DFT results

| Compound | Space group | Theory | Result | lab value |
|---|---|---|---|---|
| cubic NpRu2Si | Fm-3m | r²SCAN | theoretical band gap 0.0 eV | - |
| cubic BeCl2 | I2_13 | r²SCAN | volume 79 Å³ per atom | BeCl2 (Ibam): volume = 22.58 Å³/atom (diffraction) |
| trigonal CuScS2 | P3m1 | r²SCAN | formation energy -1.5 eV per atom | - |
| triclinic RbSb2Se4 | P-1 | diffusion Monte Carlo on cohesion (with LDA's fixed nodes) | cohesive energy by diffusion Monte Carlo 2.93 eV per atom | - |
| tetragonal FeTaCl7 | P4_2/mmc | r²SCAN+rVV10 | largest atomic moment 3.51 μB; magnetisation 0.00 T; lead of parallel spins over the best other order -66 meV per magnetic atom | - |
| triclinic NbTe2Br6 | P-1 | r²SCAN | volume 40 Å³ per atom | - |
| orthorhombic BiCd2O2(AsO4) | Cmc2_1 | PBE | magnetic moment 0.0 μB per atom | - |
| orthorhombic SrLuCuS3 | Cmcm | r²SCAN+rVV10 | volume 21 Å³ per atom | volume = 21.15 Å³/atom (298 K, diffraction) |